With r²SCAN0, we obtain for orthorhombic CoP a volume per atom of 11.5 Å³/atom. When it is measured, the volume is 11.66 Å³/atom (diffraction).
Calculations on bertrandite (Be4Si2O7(OH)2) with r²SCAN+D4 yield a ΔE_f of -2.71 eV per atom.
With SCAN, we obtain for cubic HfPtSn in F-43m, No. 216 a volume per atom of 20.8 Å³/atom. Experiment gives it a volume of 20.94 Å³/atom (diffraction).
With r²SCAN, corrected for spin-orbit coupling, we obtain for orthorhombic BiSeI in Pnma, No. 62 a ΔE_f of -0.40 eV per atom. When it is measured, the formation enthalpy is -103 kJ/mol (at 298 K, by electromotive force measurements).
With LAK, we obtain for CoP3 in Im-3 a ΔE_f of -0.33 eV per atom. In experiments on CoP3 (Im-3), the formation enthalpy is -65 kcal/mol (298 K).
Calculations on rock-salt RbCl in Fm-3m, No. 225 with AM05 yield a longitudinal sound velocity of 2.96 km/s, a S-wave velocity V_S of 1.68 km/s and a Debye temperature θ_D of 164 K. When it is measured, the longitudinal speed of sound is 3.07 km/s (298 K), the transverse speed of sound is 1.658 km/s (rock salt, 298 K, Hill average of single-crystal elastic constants, ultrasonic pulse) and the Debye temperature is 166.9 K (rock salt, 300 K, from elastic constants, Hill average of single-crystal elastic constants, resonance).
With revPBE, we obtain for TbPO4 in I41/amd a maximum phonon frequency at Γ with the non-analytical term correction of 1118 cm⁻¹.
With optB86b-vdW, we obtain for 1T-VSe2 in P-3m1 a ΔE_f of -0.71 eV per atom.
Calculations on ThCr2Si2-type BaPd2As2 with GGA-PBEsol yield a unit-cell parameter a of 4.447 angstrom and a unit-cell parameter c of 10.389 angstrom. As measured, BaPd2As2 (I4/mmm) has a = 4.489, c = 10.322 Å (ThCr2Si2-type tetragonal, single crystal, 300 K, powder X-ray diffraction).
Calculations on Rh2FeSn in I4/mmm with PBE+D3 yield a unit-cell parameter a of 4.100 angstrom and a unit-cell parameter c of 7.028 angstrom. Experimentally, it has a = 4.15, c = 6.91 Å.
Calculations on hcp Zn in P63/mmc, No. 194 with revPBE+D3 yield a second-order elastic constant C33 of 89.2 GPa, a second-order elastic constant C44 of 50.6 GPa and a second-order elastic constant C66 of 75.4 GPa. In experiments on it, the C33 is 61 GPa (single crystal, 298 K, adiabatic), the C44 is 38.3 GPa (single crystal, 298 K, adiabatic) and the C66 is 67 GPa (single crystal, 298 K).
With PET-OMat (a learned potential that was trained on PBE), at its own relaxed structure and not DFT's, we obtain for K2S in Fm-3m a volume per atom of 34.7 Å³/atom. Experimentally, K2S (Fm-3m) has a volume of 33.65 Å³/atom (diffraction).
Calculations on orthorhombic Bi2WO6 in Pca21, No. 29 with GGA-PBEsol yield a ΔE_f of -1.77 eV per atom. Experimentally, it has a formation enthalpy of -1441 kJ/mol (oxide-melt solution calorimetry).
Calculations on orthorhombic CeSi in Pnma, No. 62 with vdW-DF2 yield a Ce spin magnetic moment m_s of 1.01 μ_B.
With GGA-PBEsol, we obtain for monoclinic Ba2CuTeO6 in C2/m, No. 12 a ΔE_f of -1.86 eV per atom.
With RPBE, we obtain for orthorhombic BaZnF4 in Cmc21, No. 36 a second-order elastic constant C33 of 64.5 GPa, a second-order elastic constant C44 of 11.4 GPa and a second-order elastic constant C66 of 22.3 GPa.
With revPBE+D3, we obtain for monoclinic K3YF6 in P21/c, No. 14 (remark: the highest polar mode's) a zone-center TO phonon frequency of 390 cm⁻¹.
With AM05, we obtain for thiospinel MnCr2S4 a longitudinal sound velocity of 5.65 km/s, a S-wave velocity V_S of 2.96 km/s and a Debye temperature θ_D of 381 K.
With vdW-DF-cx, we obtain for tetragonal ErAu2 in I4/mmm, No. 139 a unit-cell parameter a of 3.653 angstrom and a unit-cell parameter c of 8.898 angstrom. Experimentally, it has a = 3.662, c = 8.92 Å (diffraction).
Calculations on tetragonal Na3MoO4Cl in P4/nmm, No. 129 (geometry: r2SCAN) with CAM-B3LYP yield a theoretical band gap of 9.08 eV.
Calculations on perovskite KZnF3 in Pm-3m with HSE06+D3 yield a static dielectric constant ε_0 of 8.5. Measurements on it find a static permittivity of 8.85.
Calculations on InSb2S4Cl in C2/m with r²SCAN yield a theoretical band gap of 1.82 eV. In the lab, InSb2S4Cl (C2/m) shows a band gap of 1.8 eV (UV-vis diffuse reflectance).
With GGA-PBE, we obtain for orthorhombic SiP in Cmc21 a theoretical band gap of 1.73 eV. As measured, SiP (Cmc21) has a band gap of 1.71 eV.
With r²SCAN+rVV10, Reuss's bound, as under hydrostatic pressure, we obtain for CeRhAs in Pnma a bulk modulus B of 93 GPa. Experiment gives it a bulk modulus of 70 GPa (250 K, synchrotron powder XRD in a diamond anvil cell to 2.5 GPa).
Calculations on gahnite (ZnAl2O4) (geometry: r2SCAN) with HSE yield a theoretical band gap of 5.99 eV.
Calculations on rock-salt LiBr in Fm-3m, No. 225 with BLYP yield a theoretical direct band gap of 4.81 eV. As measured, LiBr (Fm-3m) has a band gap of 7.6 eV.
Calculations on CsCl-type RhGa with BEEF-vdW yield a volume per atom of 14.2 Å³/atom. As measured, it has a volume of 13.55 Å³/atom (diffraction).
Calculations on monoclinic Ag2Te with B3LYP yield a volume per atom of 30.5 Å³/atom. Experimentally, it has a volume of 22.61 Å³/atom (diffraction).
Calculations on B19 TiPt in Pmma, No. 51 with vdW-DF3-opt2 yield a ΔE_f of -0.94 eV per atom.
Calculations on AgAuTe4 in P2/c with r²SCAN yield a bulk modulus B of 31 GPa. Measurements on it find a bulk modulus of 41.1 GPa (low-pressure monoclinic P2/c, single crystal, 300 K, high-pressure XRD).
Calculations on diopside (CaMgSi2O6) with HSEsol yield a static dielectric constant ε_0 of 8.0. Experiment gives it a static permittivity of 10 (diopside).
With r²SCAN, we obtain for tetragonal PdSn2 in I41/acd, No. 142 a unit-cell parameter a of 6.548 angstrom and a unit-cell parameter c of 24.597 angstrom. In the lab, it shows a = 6.492, c = 24.363 Å (tetragonal, powder XRD).